[PET-OMat-S (machine-learned potential)] Nb2CoFeS2 in Pm (remark: without LO-TO splitting): highest Γ-point phonon frequency = 408 cm⁻¹
[GFN1-xTB (tight binding)] Ge₄SnC₃ in P3m1: volume per atom = 16.0 Å³/atom
[DFT (PBE)] SnZrSe4 in I-4: volume per atom = 34.5 Å³/atom
[RPBE] Zn₂SeTe in P3m1: E_f = -0.56 eV atom⁻¹
[DFT (PBE)] SrNiAu₂As in P4/nmm: calculated gap between occupied and unoccupied bands at the sampled k-points (may overestimate the band gap, reported as 0 below 0.1 eV) = 0.00 eV
[PET-OMat-S (machine-learned potential)] Lu₂FeAl₃ in R3̄m: volume per atom = 18.2 Å³/atom
[DFT (PBE)] Ba₃HfSn₂O₉ in P4/mmm: calculated minimum direct band gap = 1.487 eV
[GFN1-xTB (tight binding)] WMoS₂Se₂ in Pm, (001)-plane biaxial strain: -1.5% (remark: doubtful: it relaxed to a cell whose proportions differ from the given one's by over 8%): calculated minimum direct band gap = 1.548 eV [experiment: WMoS2Se2 (alloy, P63/mmc): optical gap = 1.74 eV (nanostructure, UV-Vis absorbance)]
[DFT (r2SCAN)] YTaO4 in C2/c: volume per atom = 21.9 Å³/atom [experiment: YTaO4 (P2/c): volume = 12.25 Å³/atom (diffraction)]
[DFT (PBE)] w-boron nitride, P = 2 GPa: calculated minimum direct band gap = 8.332 eV [experiment: BN (hexagonal layered, P63/mmc): smallest direct gap = 6.36 eV (film, 300 K, photocurrent excitation spectroscopy)]
[DFT (r2SCAN)] Ni₂CuSn in Pm3̄m (remark: doubtful: it includes the strain energy of another functional's geometry): energy relative to the Fm3̄m ordering = 118.2 meV per atom
[DFT (LDA)] Ta4SnSe10 in R3m: electronic density of states near the Fermi level (within about 0.4 eV) = 0.639 states/eV per atom
[DFT (PBEsol)] RuCoNiAl₆ in P3̄m1, P3̄m1 site ordering, fraction of unlike pairs = 33%: electronic density of states near the Fermi level (within about 0.4 eV) = 0.515 states/eV per atom, energy relative to the P3m1 ordering = -0.456 meV per atom
[DFT (r2SCAN)] LaSc₂S₄Br in P4/mmm, [001]–[100] shear strain: +4.5% (remark: without LO-TO splitting): highest Γ-point phonon frequency = 308 cm⁻¹
[PET-MAD-S 1.6 (machine-learned potential)] LaB12Pb in P4/mmm, +2% biaxial strain in the (001) plane: total energy per atom referenced to zero strain = 10.03 meV per atom, avg. in-plane stress (+ = tension) = 7.557 GPa
[DFT (LDA)] WHfS₄ in P6̄m2, keeping the WVS₄ lattice: electronic density of states near the Fermi level (within about 0.2 eV) = 0.184 states/eV per atom